DFT results

formula  space group  system  functional  V/N [A^3/atom]  experimental value
A15 Ta  -  without spin polarization  DFT (PBE)  18.7  Ta (P-421m): volume 18.34 Å³/atom (diffraction)
orthorhombic ScMn2Al3  Pmmm, no. 47  -  DFT (r2SCAN)  15.7  -
monoclinic Ag2S4O13  C2, no. 5  -  r2SCAN+rVV10  13.7  -
orthorhombic CsAu4Sb2  Pbam, no. 55  -  r2SCAN+rVV10  27.0  -
NiSbF8  C2/m  -  r2SCAN+U  12.7  -
tetragonal Ta4Mo4NiSe  P4/nmm, no. 129  -  r2SCAN+rVV10  16.4  -
triclinic V7O15  P-1, no. 2  -  r2SCAN+U  14.3  -
tetragonal KAg2As  I4_1/amd, no. 141  -  HSEsol  31.7  -
rhombohedral CsAlTiO4  R3m, no. 160  -  DFT (r2SCAN)  19.8  -
tetragonal BaCaAs  I4/mmm, no. 139  -  r2SCAN+rVV10  32.0  -
tetragonal KIr2Si2  I4/mmm, no. 139  -  DFT (r2SCAN)  18.5  -
tetragonal RbSrSb  P4/nmm, no. 129  -  DFT (r2SCAN)  46.1  -